{"compound": "ordered Ga0.5Al0.5P0.5Sb0.5", "space_group": "R3m", "system": "neutral missing Sb atom, 28-site supercell, all Δμ = 0 relative to the elemental phases", "method": "PBE", "E_form [eV]": 2.11}
{"compound": "Al3GaAs4", "space_group": "P-43m", "method": "HSE06@PBE", "calculated bandgap [eV]": 1.82, "lab value": "Ga0.25Al0.75As (alloy, F-43m): band gap 2.0 eV (300 K, indirect, Schottky barrier photoresponse)"}
{"compound": "RuWO4", "space_group": "Cmmm", "system": "(100) slab, t_film = 13.5 Å", "method": "RPBE", "vacuum work function [eV]": 5.46}
{"compound": "CuPt-ordered In0.5Ga0.5P", "space_group": "R3m", "system": "(11-20) slab, t_film = 8.0 Å", "method": "PBE+D3(BJ)", "ionization potential [eV]": 5.26}
{"compound": "HgMgZn4S4Se2", "space_group": "Cm", "method": "PBE", "calculated bandgap [eV]": 0.97}
{"compound": "Co3Sn2S2", "space_group": "R-3m", "system": "Sb substituting for Sn (8-fold site), 25% Sb", "method": "r²SCAN", "total spin moment ms of the cell [μB]": 5, "max. atomic spin moment ms [μB]": 1.159}
{"compound": "PtSn3Se8", "space_group": "P-3m1", "system": "neutral missing Se atom (site 3 of 4), 36-site supercell, all Δμ = 0 relative to the elemental phases", "method": "PET-OMat-S (machine-learned potential)", "remark": "doubtful: it includes the strain energy of another functional's geometry", "E_form [eV]": 1.56}
{"compound": "ordered In0.8Ga0.2As0.4Sb0.6", "space_group": "R3m", "system": "(11-20) slab, t_film = 6.7 Å", "method": "PBEsol", "mean nearest-neighbour (NN) spacing [Å]": 2.677, "film thickness (nucleus to nucleus) [Å]": 5.232, "closest atom–atom distance [Å]": 2.616}
{"compound": "FeLiP", "space_group": "P4/nmm", "system": "(100) slab, t_film = 9.1 Å", "method": "r²SCAN", "remark": "doubtful", "D(E) averaged from about 0.2 eV below to about 0.2 eV above EF [states/eV per atom]": 0.525}
{"compound": "sphalerite (ZnS)", "system": "neutral missing Zn atom, 32 atoms/cell", "method": "PBEsol", "remark": "doubtful: the moment doesn't fit the electron count, so bands are partly filled on this k-mesh", "total spin moment ms of the cell [μB]": 0.877, "max. atomic spin moment ms [μB]": 0.084}
{"compound": "Au4O3S3", "space_group": "C2", "system": "(100) slab, t_film = 12.9 Å", "method": "LDA", "ionization potential [eV]": 6.06}
{"compound": "NiCoB2", "space_group": "Amm2", "system": "(010) slab, t_film = 5.7 Å", "method": "PBE", "D(E) averaged from about 0.2 eV below to about 0.2 eV above EF [states/eV per atom]": 0.666}
{"compound": "tetragonal WSi2", "space_group": "I4/mmm", "system": "(001) surface, 15.7 Å film", "method": "PW91", "remark": "doubtful: it includes the strain energy of another functional's geometry", "surface energy per unit area [J/m2]": 2.42}
{"compound": "MoSe2", "space_group": "P2_1/m", "system": "2D slab, 2 layers thick", "method": "LDA", "remark": "doubtful: the result may have an error that comes from the set-up or the analysis", "vacuum work function [eV]": 5.36, "lab value": "MoSe2 (hexagonal monolayer, P63/mmc): work function 4.35 eV (monolayer, film, 300 K, UPS)"}
{"compound": "Mg2ZnO3", "space_group": "P2/m", "method": "r²SCAN", "unit-cell edge length a [Å]": 5.175, "b [Å]": 2.991, "cell parameter along the c axis [Å]": 7.319}
{"compound": "hcp La", "space_group": "P63/mmc", "system": "(10-10) surface, 15.9 Å film", "method": "LDA", "calculated bandgap [eV]": 0.00, "lab value": "bulk La (Fm-3m): band gap 0 eV (a metal, no gap)"}
{"compound": "SnSi7", "space_group": "Cmm2", "method": "PBEsol", "unit-cell edge length a [Å]": 3.927, "b [Å]": 9.507, "cell parameter along the c axis [Å]": 9.779, "theoretical density [g cm⁻³]": 2.868, "mean nearest-neighbour (NN) spacing [Å]": 2.383, "closest contact distance among atoms other than hydrogen [Å]": 2.348}
{"compound": "L12 PdFe3", "system": "(111) slab, t_film = 6.5 Å", "method": "r²SCAN", "D(E) averaged from about 0.2 eV below to about 0.2 eV above EF [states/eV per atom]": 1.062, "spin polarisation of the electronic states near the Fermi level [%]": -82.46, "max. atomic spin moment ms [μB]": 3.115}
{"compound": "TiO2", "space_group": "Pnma", "system": "N-on-O substitution (2-fold site), 1 of 16 replaced", "method": "PBEsol", "total spin moment ms of the cell [μB]": 1, "max. atomic spin moment ms [μB]": 0.509}
{"compound": "HgCd5S5Se", "space_group": "P31m", "method": "HSE06", "calculated largest energy gap near the Fermi level [eV]": 1.830, "calculated E_gap (HOMO-LUMO) [eV]": 1.830}
{"compound": "chalcopyrite GaCuSe2", "system": "(110) slab, t_film = 4.0 Å", "method": "PBEsol", "ionization potential [eV]": 5.61}
{"compound": "ZrGeTe4", "space_group": "Cmc21", "system": "(110) surface, 7.7 Å film", "method": "r²SCAN", "ionization potential [eV]": 4.92}
{"compound": "ordered Cd0.5Zn0.5O", "space_group": "R3m", "system": "(11-20) slab, t_film = 6.9 Å", "method": "PW91", "E_vac − E_CBM [eV]": 4.88}
{"compound": "MoReS3Te", "space_group": "P3m1", "system": "Cl substituting for S (site 3 of 3), 8.33% Cl", "method": "r2SCAN+rVV10", "D(E) averaged from about 0.4 eV below to about 0.4 eV above EF [states/eV per atom]": 0.432}
{"compound": "Sb2Ge3O9", "space_group": "P6_3/m", "system": "2D slab, 2 layers thick", "method": "r2SCAN+D3(BJ)", "ionization potential [eV]": 5.88}
{"compound": "PtS2", "space_group": "P-3m1", "system": "sheet, 3 layers", "method": "PBE+D3(BJ)", "cleavage energy Ecl [J/m2]": 0.62}
{"compound": "VMgNaO4", "space_group": "Cmcm", "system": "neutral antisite vanadium on the Mg sublattice, 28 atoms/cell", "method": "PBEsol", "average outward displacement of the defect's nearest neighbors [Å]": -0.075, "maximum host-atom displacement Δr_max [Å]": 0.084}
{"compound": "Al3As2Sb", "space_group": "P3m1", "system": "(11-20) surface, 10.3 Å film", "method": "HSE06", "calculated Eg (direct) [eV]": 1.488}
{"compound": "ScGaN2", "space_group": "P3m1", "system": "(11-20) surface, 10.1 Å film", "method": "PBE", "E_vac − E_CBM [eV]": 2.04}
{"compound": "ZrO2", "space_group": "Pbcn", "system": "neutral Zr interstitial, 24-atom cell", "method": "PBE", "remark": "doubtful", "max. atomic spin moment ms [μB]": 0.343}
{"compound": "AuLa", "space_group": "Cmcm", "system": "(010) slab, t_film = 5.7 Å", "method": "PBEsol", "mean nearest-neighbour (NN) spacing [Å]": 3.034, "film thickness (nucleus to nucleus) [Å]": 3.059, "closest atom–atom distance [Å]": 2.958}
{"compound": "ordered In0.5Ga0.5As0.75Sb0.25", "space_group": "R3m", "system": "neutral missing In atom (site 1 of 2), 32 atoms/cell", "method": "PBE", "remark": "doubtful", "D(E) averaged from about 0.4 eV below to about 0.4 eV above EF [states/eV per atom]": 0.281}